First-principles data

Formula & Space group & Case & Functional & Remark & Result & measured \\
\hline
V2Pt3Zn & P4/mmm & - & MACE-MPA-0 (machine-learned potential) & - & ΔH$_{f}$ -0.57 eV atom⁻¹ & - \\
Ni$_{3}$Co$_{2}$Si$_{10}$ & Immm, no. 71 & - & r²SCAN & - & cell length a 3.775 Å; unit cell dimension b 5.332 Å; lattice constant c 18.88 Å; density 5.023 g/cc; mean nearest-neighbour distance 2.286 Å; mean Ni–neighbor distance (8 nearest neighbors) 2.322 Å & - \\
Lu12AsPS8 & Amm2 & - & HISS & - & N(E) within ~0.4 eV of E$_{F}$ 0.388 states/eV per atom & - \\
Al$_{3}$CuLa$_{3}$Si$_{2}$ & P31m, no. 157 & neutral Cu interstitial (Cu$_{\mathrm{i}}$), supercell of 27 atoms & MS0 & - & N(E) within ~0.4 eV of E$_{F}$ 0.376 states/eV per atom & - \\
InAg$_{2}$Ca & - & slab cut parallel to the (10-10) plane, around 8 Å in thickness, indices relative to the ordered structure's axes, outermost Ag exchanged for Cu & r²SCAN & - & N(E) within ~0.2 eV of E$_{F}$ 0.472 states/eV per atom & - \\
PtSrBaSi (11-20) & R3m, no. 160 & 6.4-Å-thick slab & r²SCAN & - & N(E) within ~0.2 eV of E$_{F}$ 0.920 states/eV per atom & - \\
IrRb$_{2}$CsO$_{4}$ & I-4m2, no. 119 & - & HISS & - & computed energy gap between occupied and unoccupied states 2.379 eV; max. atomic spin moment m$_{s}$ 0.840 μ_B & - \\
Au$_{2}$NiMg$_{4}$ (10-10) & R-3m, no. 166 & 6.4-Å-thick slab & GGA-PBEsol & - & surface energy γ 1.18 J/m2 & - \\
Pt$_{2}$La$_{3}$Si$_{4}$ & C2/m, no. 12 & - & HSE & doubtful: it includes the strain energy of another functional's geometry & ΔH$_{f}$ -1.16 eV atom⁻¹ & - \\
UCoGe & Pnma & (010) surface, 8.7 Å film & GGA-PBEsol & - & N(E) within ~0.2 eV of E$_{F}$ 1.532 states/eV per atom; spin polarization near E$_{F}$ 55.03 %; max. atomic spin moment m$_{s}$ 1.087 μ_B & - \\
AlCuZr & P-6m2, no. 187 & neutral B interstitial (B$_{\mathrm{i}}$), supercell of 36 atoms & DFT-LDA & - & N(E) within ~0.4 eV of E$_{F}$ 0.573 states/eV per atom & - \\
PtCaGe & Imm2, no. 44 & - & PET-OMAD-S (machine-learned potential) & - & mean atomic volume 19.4 Å^3/atom & PtCaGe (Pnma): volume = 19.59 Å³/atom (diffraction) \\
Y$_{4}$Mg$_{5}$Sr & P4/mmm, no. 123 & neutral vacant Mg site (Va$_{\mathrm{Mg}}$) (site 3 of 3), supercell of 40 atoms & GGA-PBEsol & - & N(E) within ~0.4 eV of E$_{F}$ 1.059 states/eV per atom & - \\
Zn$_{4}$FeSc$_{5}$ (110) & P4/mmm, no. 123 & 9.1-Å-thick slab & HSE12 & - & N(E) within ~0.2 eV of E$_{F}$ 0.377 states/eV per atom; spin polarization near E$_{F}$ -12.83 %; max. atomic spin moment m$_{s}$ 2.837 μ_B & - \\
Al$_{2}$Rh$_{3}$Fe & P4/mmm, no. 123 & - & PBEsol+DMFT & - & computed bandgap energy 0.00 eV & - \\
Al$_{4}$CuCo$_{2}$Ru & P4/mmm, no. 123 & Au at the Co position (Au$_{\mathrm{Co}}$) (site 1 of 2), 1 in every 8 substituted & r²SCAN & - & ΔE$_{sub}$ 0.52 eV & - \\
In$_{3}$AuSr$_{2}$ (010) & Cm, no. 8 & 9.7-Å-thick slab & PBEsol+D3(BJ) & doubtful: it includes the strain energy of another functional's geometry & surface energy γ 1.14 J/m2 & - \\
Ba2CuO2F2 & I4/mmm & neutral F vacancy, 35-atom cell, from the pure elements & HSE & doubtful: it includes the strain energy of another functional's geometry & formation energy E$_{f}$ 5.02 eV & - \\
ScZnIn & P63mc & (11-20) surface, 8.9 Å film & optB86b-vdW & - & workfunction 4.46 eV & - \\
Hg3Zn5S8 & Pm & neutral S vacancy (site 7 of 8), 32-atom cell, from the pure elements & GGA-PBEsol & - & formation energy E$_{f}$ 2.30 eV & - \\
Sn$_{2}$La$_{4}$O (100) & I4/mmm, no. 139 & 9.6-Å-thick slab & r²SCAN & - & N(E) within ~0.2 eV of E$_{F}$ 1.125 states/eV per atom & - \\
RhAuCuZn & F-43m & - & r2SCAN+D3(BJ) & - & N(E) within ~0.4 eV of E$_{F}$ 0.274 states/eV per atom & - \\
AlIn$_{3}$ScN$_{5}$ (100) & Imm2, no. 44 & 5.1-Å-thick slab & DFT-LDA & doubtful: the cell's symmetry or starting geometry may have kept it from a lower structure & workfunction 4.58 eV & - \\
ZnNi$_{2}$Sc & P4/mmm, no. 123 & - & HSE & doubtful & avg. Fermi velocity v$_{F}$ 7.428 10⁵ m/s & - \\
hafnium triselenide & P2$_{1}$/m, no. 11 & Mg at the Se position (Mg$_{\mathrm{Se}}$) (site 3 of 3), 1 in every 24 substituted & SevenNet-0 (machine-learned potential) & doubtful: it includes the strain energy of another functional's geometry & ΔE$_{sub}$ 1.43 eV & - \\
InAlTe3 & P21/c & (100) surface, 12.4 Å film & DFT-LDA & - & ionization potential (IP) 5.63 eV & - \\
tantalum disilicide & P3$_{2}$12, no. 153 & Ir at the Si position (Ir$_{\mathrm{Si}}$), 1 in every 18 substituted & PET-MAD-S 1.6 (machine-learned potential) & - & ΔE$_{sub}$ 0.82 eV & - \\
AgBaF$_{6}$ & R-3m, no. 166 & - & GGA-PBEsol & - & computed bandgap energy 0.00 eV & - \\
Ag3Zn3Ga2 & C2/m & (010) surface, 5.1 Å film & r²SCAN & - & mean nearest-neighbour distance 2.610 Å; geometric slab thickness excluding atomic radii 3.312 Å; shortest interatomic distance d$_{min}$ 2.554 Å & - \\
SnIn$_{2}$CuAu$_{2}$ & R3m, no. 160 & neutral O interstitial (O$_{\mathrm{i}}$), supercell size: 24 atoms, reference: pure elements & vdW-DF-cx & doubtful: it includes the strain energy of another functional's geometry & formation energy E$_{f}$ -1.18 eV & - \\
ordered Sr$_{0.2}$Ca$_{0.8}$S (010) & C2/m, no. 12 & 8.1-Å-thick slab & WC & doubtful: it includes the strain energy of another functional's geometry & surface energy γ 1.01 J/m2 & - \\
YSI & - & Cl at the S position (Cl$_{\mathrm{S}}$) in a sheet, 1 in every 12 substituted & HSE & - & computed width of the largest electronic gap close to E$_{F}$ 3.449 eV; computed energy gap between occupied and unoccupied states 0.000 eV & - \\